With PET-OMat-S (machine-learned potential), we obtain for Co2AuSn (space group P4/mmm) a lowest optical phonon frequency at Γ (imaginary shown as negative) of 86.66 1/cm. With PET-MAD-S 1.6 (machine-learned potential), we obtain for Ag2CuAlS4 (space group I-4) an elastic modulus C44 of 13.46 GPa and a VRH Poisson's ratio of 0.432. With hybrid DFT (HSE06), we obtain for Ru5Rh3 (space group Im-3m) a magnetization M of 1.97 μB per atom. Calculations on Ta4Mo3 (space group R3m) with PET-OMAD-S (machine-learned potential) (remark: without LO-TO splitting) yield a top zone-centre optical mode of 222 1/cm. With DFT-PBEsol, we obtain for Ba2UMnO6 (space group Fm-3m) (remark: doubtful) a calculated energy band gap of 0.00 eV. Calculations on CoZn6Pd (space group P4/mmm) (at 15 GPa) with DFT-PBEsol yield a calculated energy band gap of 0.00 eV. Calculations on TiPdPb (space group F-43m) with hybrid DFT (HSE06) yield a formation energy per atom of -0.44 eV atom⁻¹. With PET-OMat-S (machine-learned potential), we obtain for Mn2Fe2PtNi3 (space group I4mm) a formation energy per atom of -0.10 eV atom⁻¹. Calculations on NdMnOTe2 (space group C2/m) with PBEsol+DMFT yield a largest lasting magnetic moment of any d shell in the paramagnetic regime of 4.286 Bohr magnetons and a largest equal-time local magnetic moment of any d shell of 4.355 Bohr magnetons. With rVV10, we obtain for C6H4F8N2O6 (space group P-1) ((100) plane strained biaxially by +0.8%) a calculated energy band gap of 4.25 eV. Calculations on Cu3AgTiTe4 (space group I222) ((001) plane strained biaxially by -1.6%) with GLLB-SC yield a conduction-band effective mass of 0.77 mₑ. With DFT-PBEsol, we obtain for Co2NiAl (space group Fm-3m) (uniaxially strained by +1.6% along [111]) an orbital moment m_orb of the most strongly magnetic element of 0.033 Bohr magnetons, an energy difference ΔE with respect to the unstrained lattice of 3.141 meV/atom and a uniaxial stress σ (positive in tension) of 5.911 GPa. With HSE06+D3(BJ), we obtain for C14H9I (space group Pnma) a conduction-band effective mass of 1.94 mₑ. Calculations on Zr2MoGe2 (space group P4/mbm) with DFT (r2SCAN) (remark: doubtful: the k-mesh, or the interpolation on it, may be too coarse) yield a DOS within ~0.2 eV of EF of 0.244 states/eV per atom. With r2SCAN+D3(BJ), we obtain for C8H20AsLiO4 (space group C2/c) (at 3 GPa) (remark: doubtful: the result may have an error that comes from the set-up or the analysis) a maximum site-projected spin moment of 0.933 Bohr magnetons. Calculations on TeSeO4 (space group Pmm2) with rev-vdW-DF2 yield an atomic volume of 15.6 Å3/atom. As measured, TeSeO4 (P1) has a volume of 15.14 Å³/atom (diffraction). With DFT (r2SCAN), we obtain for Cu3Ni3Sn2 (space group Pm) ((010) plane strained biaxially by -1.2%) a first-shell Cu bond distance (max.) of 2.777 Å and a (010) out-of-plane strain of 1.072 %. Calculations on Sc8AsP3Se4 (space group R-3m) with hybrid DFT (HSE06) yield a DOS within ~0.4 eV of EF of 0.313 states/eV per atom. Calculations on HgGeSe (space group Pmn21) ((001) plane strained biaxially by +2.4%) with DFT (LDA) (remark: doubtful) yield an energy difference ΔE with respect to the unstrained lattice of 6.815 meV/atom. Calculations on potassium hexaiodotellurate(IV) (space group I4/m) with hybrid DFT (HSE06) yield an atomic volume of 44.1 Å3/atom. With DFT (r2SCAN), we obtain for rhombohedral lanthanum cobaltate (ε_biax = +1% in the (0001) plane, all other strains zero) a mean NN distance of 2.038 Å, a shortest Co–neighbor distance in the first coordination shell of 1.944 Å and a first-shell Co bond distance (max.) of 1.944 Å. Calculations on MoSn3Se8 (space group P3m1) with PBEsol+DMFT yield a largest lasting magnetic moment of any d shell in the paramagnetic regime of 1.010 Bohr magnetons, a largest equal-time local magnetic moment of any d shell of 2.123 Bohr magnetons and a ratio of the quasiparticle effective mass to the band mass of 1.909. With r2SCAN-L, we obtain for SnWSSe3 (space group Pm) a DOS within ~0.2 eV of EF of 0.245 states/eV per atom. Calculations on zinc telluride (space group P63mc) (relaxed from P63mc polymorph 2) with DFT (r2SCAN) yield a calculated Eg^dir of 1.814 eV. Measurements on ZnTe (F-43m) find a band gap of 2.26 eV (bulk).